Calculated properties

compound  space group  system  lab value  method  remark  result
Hf2SnSiO8  I-4m2  +1.5% biaxial strain in the (001) plane  -  LDA  -  average volume per atom 11.8 Å³/atom
orthorhombic Fe-Pt-Ni compound FePtNi2  Pmma, No. 51  +3% biaxial strain in the (100) plane  -  PBEsol  -  average volume per atom 12.5 Å³/atom
trigonal ordered Sc0.5Al0.5N  P3m1, No. 156  on the lattice of GaAlN2  -  HSE06  -  calculated electronic band gap 3.77 eV
triclinic calcium zirconium carbide CaZrC4  P-1, No. 2  +3.6% biaxial strain in the (001) plane, other dimensions held  -  LDA  -  total DOS at the Fermi energy 0.290 states/eV per atom
orthorhombic ordered In0.25Al0.75Sb0.5As0.5  Amm2, No. 38  on the lattice of GaAl3Sb2As2  -  PBEsol  -  Debye characteristic temperature from elastic data 281.9 K
orthorhombic titanium orthosilicate  Cmmm, No. 65  +3% uniaxial strain along [001]  -  rigid-ion Morse (force field)  -  strain energy 8.397 meV per atom; applied uniaxial stress (σ > 0 for tension) 9.308 GPa
rutile vanadium dioxide  P42/mnm, No. 136  -  -  PBEsol  -  electronic DOS in a window of about ±0.4 eV centered on the Fermi energy 0.557 states/eV per atom; spin polarization near the Fermi level 77.93 %; highest spin moment of any atom 1.014 μB
tetragonal copper thallium telluride Cu2TlTe2  I4/mmm, No. 139  -0.5% biaxial strain in the (001) plane  -  LDA  -  electronic DOS in a window of about ±0.2 eV centered on the Fermi energy 0.343 states/eV per atom
KMgBi  P4/nmm  -  band gap = 0.02 eV (single crystal, 5.2 K, scanning tunnelling spectroscopy)  PBE0@PBE  -  calculated direct band gap 1.636 eV
PbZrO3  Amm2  -2.4% uniaxial strain along [100], other dimensions held  -  r2SCAN  -  calculated direct band gap 3.371 eV
Gd2CoC4  Ibam  -  -  PBE+U  -  highest spin moment of any atom 6.880 μB
hexagonal lanthanum oxide  P-3m1, No. 164  -2.4% biaxial strain in the (0001) plane  -  PET-OMat-S+D3(BJ) (machine-learned potential)  -  lowest optical-branch frequency at the BZ center (negative for an imaginary mode) 100.3 cm^-1
rhombohedral Au-Al compound AuAl  R-3m, No. 166  -  AuAl (β): formation enthalpy = -77.4 kJ/mol  PET-OMAD-S (machine-learned potential)  -  E_form -0.31 eV per atom
MoReS2Se2  -  sheet  -  PBEsol  doubtful  workfunction 4.68 eV
orthorhombic gallium aluminum nitride GaAl2N3  Cmc21, No. 36  +3% shear strain between [010] and [100]  -  PBEsol  -  electron band mass 0.28 m0
cubic Cr-Co-Pb compound Cr2CoPb  Fm-3m, No. 225  on the lattice of Cr2CoGa  -  optB86b-vdW  -  magnetic moment per atom 0.52 μB/atom